DFT results

compound & space group & system & expt. & theory & result \\
\hline
AuCd5 & P-62m & - & - & AM05 & mean density of states in a window of roughly ±0.2 eV centred on EF 0.204 states/eV per atom \\
alpha-Ti & P63/mmc & +0.5% biaxial strain in the (10-10) plane & unstrained Ti (P63/mmc): plasma energy = 2.52 eV (Drude fit by eye to infrared optical constants) & DFT (PBEsol) & mean density of states in a window of roughly ±0.2 eV centred on EF 1.137 states/eV per atom; mean Fermi velocity ⟨vF⟩ 2.686 10⁵ m/s; isotropically averaged Drude plasma energy 3.909 eV; mean ρ0 × λ over crystal directions 11.48 10⁻¹⁶ Ω m²; strain energy 0.536 meV per atom; average in-plane stress (σxx + σyy)/2 (tensile > 0) 0.910 GPa \\
tetragonal Au2IrMg3 & P4/mmm & - & - & r2SCAN+D3(BJ)-ATM & mean density of states in a window of roughly ±0.2 eV centred on EF 0.253 states/eV per atom \\
hexagonal Al3Cu3Ir2 & P-62m & - & - & HSE12s & mean density of states in a window of roughly ±0.2 eV centred on EF 0.210 states/eV per atom \\
tetragonal GaAuTiSc & P4mm & - & - & DFT (PBEsol) & mean density of states in a window of roughly ±0.2 eV centred on EF 0.889 states/eV per atom; mean Fermi velocity ⟨vF⟩ 2.897 10⁵ m/s; Voigt–Reuss–Hill shear modulus 50.99 GPa; E_VRH 133.5 GPa; C11 154.3 GPa; C12 79.02 GPa \\
rhombohedral MoNiO3 & R-3 & - & - & LDA (VWN) & mean density of states in a window of roughly ±0.2 eV centred on EF 0.459 states/eV per atom; spin polarisation of the electronic states near the Fermi level 7.87 %; maximum atom-resolved spin moment 0.967 μ_B \\
PdCuGa2 & Fm-3m & - & - & DFT (PBEsol) & mean density of states in a window of roughly ±0.2 eV centred on EF 0.224 states/eV per atom; mean Fermi velocity ⟨vF⟩ 11.29 10⁵ m/s; C11 139.1 GPa; C12 139.0 GPa; C44 41.56 GPa; isotropically averaged Drude plasma energy 7.507 eV \\
cubic VSi & P213 & - & - & rev-vdW-DF2 & mean density of states in a window of roughly ±0.2 eV centred on EF 0.514 states/eV per atom \\